Calculated properties

## Mo$_{2}$ZrNbSi$_{8}$ (Amm2)
MACE-MPA-0 (machine-learned potential) results
remark: doubtful: it relaxed to a cell whose proportions differ from the given one's by over 8%
atomic volume: 15.0 Å3/atom

## BiAuCl$_{4}$ (Cmmm)
revTPSS results
remark: doubtful
hole effective mass m$_{h}$* harmonically averaged over directions: 1.314 m₀

## WNbS$_{4}$, two-dimensional structure
DFT (PBE) results
cell length a: 3.273 Å
b lattice parameter: 5.684 Å
⟨d$_{NN}$⟩: 2.431 Å
separation of the outermost nuclei along the surface normal: 3.140 Å
shortest center-to-vertex distance in the Nb coordination polyhedron: 2.458 Å
first-shell Nb bond distance (max.): 2.485 Å

## Ta$_{2}$Mn$_{2}$O$_{7}$ (Fd$\bar{3}$m), (001)-plane biaxial strain: -0.8%
DFT (PBE) results
remark: not the ground state
conduction-band effective mass: 0.42 m₀

## phenacite-type trigermanium tetranitride, (0001)-plane biaxial strain: +2%
r2SCAN+D3(BJ) results
remark: doubtful
hole effective mass m$_{h}$* harmonically averaged over directions: 2.909 m₀

## BiInAg$_{4}$ (P$\bar{6}$m2), under an applied pressure of 8 GPa
DFT (PBE) results
atomic volume: 19.6 Å3/atom

## CuAu-ordered Ga$_{0.5}$Al$_{0.5}$N (P$\bar{4}$m2)
DFT (PBEsol) results
ΔE relative to R3m: -2.82 meV atom⁻¹

## Bi$_{2}$Cd$_{2}$Se$_{5}$ (P$\bar{3}$m1)
LDA (VWN) results
remark: doubtful: the gap is so narrow that the bands may be inverted
hole effective mass m$_{h}$* harmonically averaged over directions: 0.204 m₀

## HfSc$_{4}$GeSi$_{2}$O$_{14}$ (Cm)
MACE-MPA-0 (machine-learned potential) results
bulk elastic modulus: 125 GPa

## NaCl-type lithium hydride, -3% axial strain in the [110] direction
DFT (PBE) results
remark: without LO-TO splitting
highest optical phonon frequency at Γ: 652 cm-1
lab value: unstrained LiH (Fm-3m): highest zone-centre phonon = 592.4 cm⁻¹

## CaF2-type cobalt disilicide, -2.25% biaxial strain in (110), no Poisson relaxation
vdW-DF2 results
N(E) within ~0.2 eV of E$_{F}$: 0.364 states/eV per atom
mean Fermi velocity ⟨v$_{F}$⟩: 7.098 10⁵ m/s
strain-induced change in total energy: 15.03 meV atom⁻¹
average in-plane stress (tensile positive): -8.273 GPa

## ZnPbS$_{2}$ (Cm), (010)-plane biaxial strain: -1.5%
DFT (PBEsol) results
cell length a: 12.68 Å
b lattice parameter: 3.766 Å
unit cell dimension c: 3.943 Å
calculated density: 5.952 g cm⁻³
⟨d$_{NN}$⟩: 2.404 Å
shortest center-to-vertex distance in the Zn coordination polyhedron: 2.232 Å

## γ-TiCu (P4/nmm)
DFT (PBEsol) results
N(E) within ~0.2 eV of E$_{F}$: 0.602 states/eV per atom
mean Fermi velocity ⟨v$_{F}$⟩: 3.928 10⁵ m/s
melting point: 1201 K
lab value: melting point = 1257 K (thermal analysis)

## SrLaGaO4 (I4mm), +1% uniaxial strain along [110]
WC results
conduction-band effective mass: 0.72 m₀

## SbVTe$_{4}$ (P$\bar{6}$m2)
PBE+D3(BJ) results
total magnetic moment per atom: 0.15 μ_B/atom

## PbAl$_{2}$SrO$_{6}$ (P4/mmm), under an applied pressure of 1.5 GPa
DFT (PBEsol) results
N(E) within ~0.2 eV of E$_{F}$: 0.549 states/eV per atom

## Sn$_{5}$Cu$_{6}$ (C2/c), (001)-plane biaxial strain: +3%
WC results
N(E) within ~0.4 eV of E$_{F}$: 0.346 states/eV per atom

## InNiF$_{5}$ (Cmcm)
PBE+U results
cell length a: 3.889 Å
b lattice parameter: 10.43 Å
unit cell dimension c: 10.27 Å

## In4Te2SeS (P3m1), +1% uniaxial strain along [11-20], other dimensions held
PBE+D3(BJ) results
⟨d$_{NN}$⟩: 2.718 Å
shortest center-to-vertex distance in the Te coordination polyhedron: 2.813 Å
first-shell Te bond distance (max.): 2.819 Å

## Hf$_{3}$N$_{2}$O$_{3}$ (Cmcm), +0.75% axial strain in the [001] direction
DFT (r2SCAN) results
hole effective mass m$_{h}$* harmonically averaged over directions: 0.977 m₀
strain-induced change in total energy: 0.625 meV atom⁻¹
applied uniaxial stress (σ > 0 for tension): 2.096 GPa

## SnBi (I-4m2), +3.6% biaxial strain in the (100) plane, other dimensions held
DFT (PBE) results
remark: without LO-TO splitting
highest optical phonon frequency at Γ: 65 cm-1

## scandium orthoaluminate (ScAlO$_{3}$) (R32)
SevenNet-l3i5+D3(BJ) (machine-learned potential) results
elastic tensor component C$_{44}$: 97.23 GPa
ν (Hill average): 0.290
polycrystalline P-wave velocity: 9.273 km/s
v$_{t}$ (polycrystal): 5.046 km/s
θ$_{D}$ from the mean sound velocity: 774.3 K
lab value: ScAlO3 (perovskite, Pnma): longitudinal speed of sound = 10.08 km/s (isotropic aggregate value), transverse speed of sound = 5.72 km/s (isotropic aggregate value)

## TiZrCaPbO$_{6}$ (F$\bar{4}$3m)
DFT (PBE) results
calculated bandgap: 2.48 eV

## VHfSe$_{4}$, two-dimensional structure, in-plane strain: +2%, biaxial
DFT (PBEsol) results
⟨d$_{NN}$⟩: 2.548 Å
separation of the outermost nuclei along the surface normal: 3.155 Å
shortest center-to-vertex distance in the Hf coordination polyhedron: 2.635 Å
first-shell Hf bond distance (max.): 2.642 Å